In experiments on Ag3PS4 (Pmn21), the band gap is 2.43 eV (powder, diffuse reflectance).
Task: estimate the PBE0 result for orthorhombic silver orthothiophosphate (space group Pmn2$_{1}$).
Answer: theoretical band gap 3.01 eV

Measurements on unstrained Cs2SnBr3I3 (cubic, Fm-3m) find a band gap of 1.43 eV.
Task: estimate the PBE result for orthorhombic Cs$_{2}$SnBr$_{3}$I$_{3}$ (space group Fmm2) (+1.5% isotropic strain within the (001) plane).
Answer: theoretical band gap 0.58 eV

Task: estimate the PBE result for hexagonal cesium trichlorocobaltate(II) (space group P6$_{3}$/mmc).
Answer: theoretical band gap 0.00 eV

Task: estimate the WC result for tetragonal Fe$_{7}$Co$_{4}$Ni$_{3}$ (space group P4/mmm).
Answer: theoretical band gap 0.00 eV

Experiment gives unstrained SrHfO3 (cubic perovskite, Pm-3m) a band gap of 6.1 eV.
Q: What does HSE06@PBE give for orthorhombic strontium hafnium oxide (space group Imma) (uniaxial strain ∥ [100]: +0.5%)?
A: The theoretical band gap is 5.85 eV.

Task: estimate the optB88-vdW result for hexagonal VZrS$_{2}$Te$_{2}$ (space group P$\bar{6}$m2).
Answer: theoretical band gap 0.00 eV

Q: What does PBE0 give for monoclinic ordered Ge$_{0.9375}$Si$_{0.0625}$ (space group Pm)?
A: The theoretical band gap is 1.31 eV.

In experiments on Sb2Se3 (orthorhombic, Pnma) at ambient pressure, the band gap is 1.2 eV (0 K, approximate).
Task: estimate the HSE06 result for Sb2Se3 (space group C2/c) (at 2 GPa).
Answer: theoretical band gap 0.54 eV

Q: What does PBEsol give for tetragonal HfZn$_{2}$Ga (space group P4/mmm)?
A: The theoretical band gap is 0.00 eV.

Task: estimate the PBE result for monoclinic MgCdZn$_{2}$O$_{4}$ (space group Cm) (-2% isotropic strain within the (001) plane).
Answer: theoretical band gap 0.79 eV

Experimentally, GeS (phase not stated) has a band gap of 1.65 eV (indirect, bulk).
Task: estimate the HSE06@PBE result for orthorhombic germanium(II) sulfide (space group Cmcm).
Answer: theoretical band gap 0.84 eV

Task: estimate the HSE06@PBE result for AgTaO3 (space group Pm-3m).
Answer: theoretical band gap 3.31 eV